First-principles data

- CdMnZnTe3 (Imm2), (010) surface, 4.4 Å film: LDA magnetic moment 0.83 μB per atom
- intermetallic Zr2Ir (I4/mcm), (101)-oriented surface, 8.5 Å thick: LDA (remark: doubtful: it includes the strain energy of another functional's geometry) surface energy γ 2.25 J/m2
- magnesium zinc oxide Mg2ZnO3 (P-3m1), +1.2% in-plane biaxial strain, (0001)-oriented (pseudocubic {111}): GGA-PBEsol computed max. energy gap near E_F 3.228 eV, computed energy separation between the highest filled and lowest empty states 3.228 eV
- scandium aluminum nitride Sc2AlN3 (Immm), Ca incorporated on the Sc sublattice, site fraction 1/10: GGA-PBEsol lattice parameter a 3.076 Å, b-axis lattice constant 4.460 Å, c-axis length 9.197 Å, mean dopant–neighbour distance over the 6 closest atoms 2.314 Å, per-atom volume change ΔV/V_0 1.849 %
- Ti6NbMoCo16 (I-42m): GGA-PBEsol electronic DOS in a window of about ±0.4 eV centered on the Fermi energy 1.467 states/eV per atom, spin polarization P close to the Fermi level -7.64 %, maximum site-projected spin moment 0.290 Bohr magnetons, alloy formation enthalpy from the P-4m2 parent compounds Ti3NbCo8 and Ti3MoCo8 -0.785 meV per atom
- MgZnO2, (11-20) film, about 8 Å thick ({110} on the underlying cubic axes): GGA-PBEsol ionisation energy 4.71 eV
- Ir2PdNi3Si3 (Amm2): r²SCAN mean atomic volume 12.3 Å^3/atom
- zeta-Fe2N-type ditungsten carbide, (001)-oriented surface, 5.2 Å thick: GGA-PBEsol work function φ 4.14 eV; vs measured: W2C (phase not stated): work function 4.58 eV (Richardson value, A = 190 A/cm2K2, thermionic emission)
- Cs3Sr2PbCl9 (P-3m1): PBE0 computed band gap 6.22 eV
- NiWO4 (nickel tungstate) (P2/c), (001)-oriented surface, 9.8 Å thick: r²SCAN maximum site-projected spin moment 1.657 Bohr magnetons
- TiNbCN (P4/mmm): GGA-PBEsol electronic DOS in a window of about ±0.2 eV centered on the Fermi energy 0.376 states/eV per atom, average Fermi velocity 7.274 10⁵ m/s, Hill shear modulus 204.0 GPa, Young's modulus (Voigt–Reuss–Hill average) 501.1 GPa, elastic stiffness coefficient c11 567.5 GPa, elastic stiffness coefficient c12 229.6 GPa; vs measured: TiNbCN (alloy, Fm-3m): Young's modulus 460 GPa (sound velocity)
- indium gallium aluminum antimonide In5Ga3Al2Sb10 (Pm): r²SCAN mean atomic volume 32.1 Å^3/atom
- SbPO4 (antimony phosphate) (P2_1/m), (010)-oriented surface, 14.6 Å thick: GGA-PBEsol surface energy γ 0.17 J/m2
- CuAu-I-type PtMn, (110)-oriented surface, 10.1 Å thick: r²SCAN (remark: not the ground state) electronic DOS in a window of about ±0.2 eV centered on the Fermi energy 0.511 states/eV per atom, spin polarization P close to the Fermi level -36.71 %, maximum site-projected spin moment 4.275 Bohr magnetons
- wurtzite aluminum phosphide (P6_3mc), (10-10)-oriented surface, 6.7 Å thick: HSE06@PBE computed band gap 2.67 eV; vs measured: bulk AlP (F-43m): band gap 2.45 eV (300 K, indirect absorption edge)
- MgCd4SSe4 (Imm2): PBE+D3 m_e* 0.11 mₑ
- AgSb2AlSe5 (P3m1): rev-vdW-DF2 lattice parameter a 3.948 Å, c-axis length 15.82 Å, density 6.014 g cm⁻³, mean NN distance 2.738 Å, mean interlayer spacing ⟨d⟩ 15.82 Å
- CrO3 (chromium trioxide) (Ama2), neutral vacant O site (site 3 of 3), 32 atoms per supercell: optB88-vdW+U computed energy separation between the highest filled and lowest empty states 0.539 eV
- In2Al3As4Sb (R3m), (11-20)-oriented surface, 8.5 Å thick: GGA-PBE mean NN distance 2.525 Å, film thickness measured between the outermost atomic centers 7.378 Å, shortest interatomic distance 2.443 Å
- ScIn3Te4, (100) film, about 8 Å thick, with Se for the outermost Te: GGA-PBE ionisation energy 5.41 eV
- YOCl (yttrium oxychloride) (P4/nmm), (101)-oriented surface, 9.9 Å thick: LDA surface energy γ 1.15 J/m2
- strontium copper oxide Sr2CuO4 (I4/mmm), (001)-oriented surface, 6.0 Å thick: r²SCAN work function φ 3.90 eV
- tantalum molybdenum nitride TaMoN (P4/nmm), neutral vacant N site, 24-atom supercell, elemental reference states: PET-OMat-S (machine-learned potential) energy of formation 2.67 eV
- AlBP2 (Cm): LDA alloy formation enthalpy from the P63mc parent compounds BP and AlP 164.2 meV per atom
- B1 cadmium oxide, (110)-oriented surface, 11.8 Å thick: GGA-PBEsol (remark: doubtful: it includes the strain energy of another functional's geometry) surface energy γ 1.35 J/m2; vs measured: CdO (Fm-3m): mean surface energy 0.5 J/m² (rough surface enthalpy from heat of dissolution of powder, heat of solution calorimetry)
- Sb2Se2Te (R-3m), nanosheet, 1 layer thick: PBE+D3(BJ) energy of cleavage 0.43 J/m2
- WS2 (tungsten disulfide) (P6_3/mmc), nanosheet, 2L: LDA energy of cleavage 0.20 J/m2
- SnGe3Se2S2 (Pm): r²SCAN (remark: doubtful: it includes the strain energy of another functional's geometry) heat of formation -0.21 eV atom⁻¹
- TiSiO4 (titanium orthosilicate) (Cmmm), (010)-oriented surface, 15.7 Å thick: PBEsol+U surface energy γ 1.22 J/m2
- CSi3 (P-4m2), neutral antisite Si on the C sublattice, 32 atoms per supercell: GGA-PBEsol mean outward relaxation of the nearest neighbours around the defect 0.347 Å, max. displacement of host atoms 0.350 Å
- Sn3S4Se2 (C2/m): rVV10 (remark: doubtful) hole effective mass (harmonic mean over directions) 0.599 mₑ
- tetragonal CsAgCl2: HSE computed band gap 3.65 eV; vs measured: CsAgCl2 (Cmcm): band gap 4.17 eV (powder, UV-vis absorption)